Within HISS, CoPtAl2 [No. 26] is found to have a volume of 13 Å3/atom. HfSc3Ga4Sb4 [No. 107] (lattice fixed to that of HfTi3Ga4Sb4) was studied in r²SCAN+rVV10, where its density of states within about 0.4 eV of the Fermi energy equals 0.499 states/eV per atom. CuCdAlS3 [No. 8] ((001) in-plane biaxial strain of +2%) was studied in DFT (r2SCAN), where its frequency of the lowest Γ-point optical mode (negative values denote imaginary frequencies) equals 62.02 cm^-1. Within DFT (r2SCAN), Mg2Hg2ZnTe5 [No. 160] is found to have a volume of 33 Å3/atom. Within hybrid DFT (HSE06), MoNb2TaC4 [No. 47] is found to have a theoretical bandgap of 0.0 eV. Ca5SeS3Te [No. 8] (lattice fixed to that of Sr5SeS3Te) was studied in hybrid DFT (HSE06), where its theoretical minimum direct energy gap equals 3.534 eV. Within rSCAN, Be2Zn3Se5 [No. 160] (remark: doubtful: it includes the strain energy of another functional's geometry) is found to have a formation energy per atom of -0.8 eV per atom. Within MACE-MPA-0 (machine-learned potential), BaRuNiO6 [No. 149] is found to have a frequency of the lowest Γ-point optical mode (negative values denote imaginary frequencies) of -81.95 cm^-1. Within MVS, GaAlAsSb [No. 26] ((100) in-plane biaxial strain of +1%) is found to have a theoretical minimum direct energy gap of 1.215 eV. Within DFT-PBEsol, ordered Ge0.25Si0.75 [No. 148] (ε_[0001] = -0.5%, uniaxial) is found to have a density of states within about 0.2 eV of the Fermi energy of 0.134 states/eV per atom, a strain energy per atom of 0.224 meV/atom and a uniaxial stress σ (positive in tension) of -0.729 GPa. Within DFT-PBEsol, RuB2 [Pmmn] (+1% biaxial strain in the (100) plane, other dimensions held) is found to have a frequency of the lowest Γ-point optical mode (negative values denote imaginary frequencies) of 135.5 cm^-1. Within DFT-PBEsol, B2Al2PSb2As [C2] (remark: doubtful: the gap is so narrow that the bands may be inverted) is found to have a hole conductivity effective mass (directional harmonic mean) of 0.223 m_e. Ga4AlP4Sb [No. 44] ((001) in-plane biaxial strain of -2%) was studied in hybrid DFT (HSE06), where its volume equals 21 Å3/atom. HfTiSi [No. 129] was studied in DFT-PBEsol, where its volume equals 17 Å3/atom. Within DFT-PBEsol, HfZrCr2Mo2 [No. 44] is found to have a volume of 16 Å3/atom. VW2 [C2/m] was studied in vdW-DF3-opt1, where its density of states within about 0.2 eV of the Fermi energy equals 0.509 states/eV per atom. InAlPSb [No. 160] was studied in SOGGA (remark: doubtful: differences from other cells or methods may come from unequal k-meshes, smearings or other settings), where its frequency of the lowest Γ-point optical mode (negative values denote imaginary frequencies) equals 27.35 cm^-1. KBaAs [P63/mmc] was studied in PET-OMat-S (machine-learned potential), where its K0 equals 25 GPa. Within PET-OMat-S (machine-learned potential), Rb2TlInTe2 [No. 6] is found to have a K0 of 11 GPa. Ba4Y3LuO10 [No. 8] ((010) in-plane biaxial strain of -2%) was studied in DFT (r2SCAN), where its length of lattice vector a equals 8.753 Å, its unit-cell parameter b equals 16.94 Å, its c equals 6.094 Å, its calculated density equals 5.891 g cm⁻³, its mean NN distance equals 2.255 Å and its d_min(Ba–first shell) equals 2.644 Å. Ru [Fm-3m] was studied in mBEEF, where its volume equals 13 Å3/atom. Measurements on Ru (P63/mmc) find a volume of 13.55 Å³/atom (diffraction). FeZnAl [Fmm2] was studied in DFT-PBEsol, where its spin polarisation near the Fermi level equals -43.76 % and its maximum spin magnetic moment on a single atom equals 0.525 Bohr magnetons. Within CHGNet 0.3.0+D3(BJ) (machine-learned potential), SrBi2O4 [No. 166] (ε_[11-20] = +3%, uniaxial) is found to have a frequency of the lowest Γ-point optical mode (negative values denote imaginary frequencies) of 39.41 cm^-1. Within hybrid DFT (HSE06), TaRu2 [P63/mmc] is found to have a volume of 15 Å3/atom.